PBEsol gives an Al₃NPAs(112̄0) slab (P3m1, no. 156) (3.7 Å thick layer) a surface energy γ of 0.4 J m-2.
PBEsol predicts that a ferric niobate(1 0 0) slab (Cmmm, no. 65) (13.0 Å thick layer) (remark: not the ground state) has a mean NN distance of 1.905 Å, a separation of the film's two opposite outermost atomic planes of 12.37 Å and a minimum interatomic distance of 1.795 Å.
LDA gives chalcopyrite AgAlS2 (I-42d) a volume of 20 Å³ per atom. Experimentally, it has a volume of 20.80 Å³/atom (diffraction).
MACE-MPA-0 (machine-learned potential) gives MnP-type nickel monogermanide a volume of 14 Å³ per atom. Measurements on it find a volume of 13.40 Å³/atom (diffraction).
PET-OMat-S+D3(BJ) (machine-learned potential) predicts that a 2D sheet of ordered Bi₂S₀.₅Se₂.₅ (C2/m, no. 12) (2 monolayers) has a cleavage energy Ecl of 0.3 J m-2.
PBE+D3(BJ) gives the (11-20) surface of SnAl2 (P6222) (11.2 Å film) (remark: doubtful: it includes the strain energy of another functional's geometry) a surface energy γ of 0.7 J m-2.
PET-OMat-S (machine-learned potential) predicts that Rb₂Pd₃Se₄ (Fddd, no. 70) has a volume of 29 Å³ per atom.
LDA predicts that an AuCuAl₂(0 0 1) slab (P2₁/m, no. 11) (18.9 Å thick layer) (remark: doubtful) has a mean density of states in a window of roughly ±0.2 eV centred on EF of 0.248 states/eV per atom.
r²SCAN predicts that tungsten substituting for titanium in CsCl-type TiRu (substituted fraction x = 1/16) has a mean density of states in a window of roughly ±0.4 eV centred on EF of 0.322 states/eV per atom.
PBEsol predicts that an osmium(IV) oxide(0 0 1) slab (P4₂/mnm, no. 136) (6.4 Å thick layer) has a mean density of states in a window of roughly ±0.2 eV centred on EF of 0.512 states/eV per atom.
PBEsol predicts that InGaBAs3 (P3m1) has a mean density of states in a window of roughly ±0.4 eV centred on EF of 0.075 states/eV per atom.
r²SCAN gives AuSn₄ (C2/c, no. 15) a mean density of states in a window of roughly ±0.4 eV centred on EF of 0.377 states/eV per atom.
PBE+D4 predicts that an ordered KCl₀.₅Br₀.₅(112̄0) slab (R3̄m, no. 166) (9.2 Å thick layer) (remark: doubtful: it includes the strain energy of another functional's geometry) has a surface energy γ of 0.3 J m-2.
PW91 predicts that a neutral tellurium-on-selenium antisite in Ge₄SSeTe₂ (Pm, no. 6) (32-atom host supercell) has a calculated widest gap in the density of states around EF of 0.639 eV and a calculated highest occupied to lowest unoccupied eigenvalue gap of 0.639 eV.
PBE predicts that a neutral vacant phosphorus site (next to 1 Al and 3 Ga) in ordered Al₀.₅Ga₀.₅P (P3m1, no. 156) (32-atom cell, μi = μi(pure element)) (remark: doubtful) has an E_form of 3.3 eV.
PBEsol gives Ti substituting for Ga in Ag2InGaTe4 (I-4) (1 in 5) (remark: doubtful: the moment doesn't fit the electron count, so bands are partly filled on this k-mesh) a total magnetic moment per cell of 0.750 μB and a maximum spin magnetic moment on a single atom of 0.576 μB.
rev-vdW-DF2 predicts that magnesium substituting for lithium in lithium aluminide (I4₁/amd, no. 141) (doped at 1 in 16, biaxially strained by -0.75% in the (001) plane) has a mean density of states in a window of roughly ±0.4 eV centred on EF of 0.203 states/eV per atom.
PBEsol gives Ti₂TaNbO₈ (Immm, no. 71) a volume of 11 Å³ per atom.
PET-OMat-S (machine-learned potential) predicts that Mg₂In₄SbAs (Cc, no. 9) has a volume of 27 Å³ per atom.
HSE06 predicts that the (100) surface of Al3As2Sb (I-4m2) (6.3 Å film) has an electron affinity (EA) of 4.9 eV.
PBEsol gives a (0 0 1) slab of open-framework elemental silicon (Si24) (6.3 Å film with H-terminated surfaces) a surface energy referenced to the bulk and molecular H₂ of 0.097 J m-2.
PBE gives Ni₄MgMnSn₂ (P4/mmm, no. 123) a ρ of 7.998 g/cc, a mean NN distance of 2.631 Å, an average distance from Mn to its 8 nearest neighbors of 2.612 Å and an average distance from Mg to its 8 nearest neighbors of 2.688 Å.
rev-vdW-DF2 gives Sb substituting for Si in SiH (P-3m1) (1 in 18) (remark: doubtful) a total magnetic moment per cell of 0.213 μB and a maximum spin magnetic moment on a single atom of 0.009 μB.
PBE predicts that a BVS₄(1 0 0) slab (I4̄, no. 82) (10.1 Å thick layer) has a valence band maximum below the vacuum level of 5.2 eV.
PBE+D3(BJ) gives a neutral Ta vacancy in TaMoS3Se (P3m1) (24-atom cell, from the pure elements) an E_form of 4.1 eV.
MACE-MPA-0 (machine-learned potential) predicts that a neutral silver interstitial in fcc metallic silver (27-atom cell, μi = μi(pure element)) has an E_form of 3.9 eV.
r²SCAN gives a neutral Sb vacancy (next to 1 Ga and 3 In) in In2GaSb3 (P3m1) (24-atom cell) an average outward relaxation of the first-neighbor shell around the defect of -0.216 Å and a largest displacement of a host atom of 0.418 Å.
PET-OMAD-S (machine-learned potential) gives Ti₂ZrCN₂ (I4/mmm, no. 139) an elastic stiffness constant C44 of 127.7 GPa, a Poisson's ratio νH in the Hill approximation of 0.235, an aggregate compressional wave velocity VP of 8.739 km s⁻¹, a transverse acoustic velocity vT in polycrystalline form of 5.145 km s⁻¹ and a Debye temperature (elastic) of 775.2 K.
PBE gives LaOI (P4/nmm) a calculated widest gap in the density of states around EF of 3.308 eV and a calculated highest occupied to lowest unoccupied eigenvalue gap of 3.308 eV. When it is measured, the optical gap is 4.82 eV (powder, diffuse reflectance edge).
PBE+D3(BJ) predicts that a neutral vacant silicon site in ordered Sn₀.₅Si₀.₅S₂ (P4̄m2, no. 115) (24-atom host supercell) (remark: doubtful: the moment doesn't fit the electron count, so bands are partly filled on this k-mesh) has a total magnetic moment per cell of 2.226 μB and a maximum spin magnetic moment on a single atom of 0.302 μB.
CHGNet 0.3.0 (machine-learned potential) gives a zinc-blende cadmium(II) telluride(1 1 0) slab (6.9 Å thick layer) a surface energy γ of 0.1 J m-2.
PBEsol predicts that the (100) surface of HfZrO4 (P21) (5.0 Å film) has an electron affinity (EA) of 3.9 eV.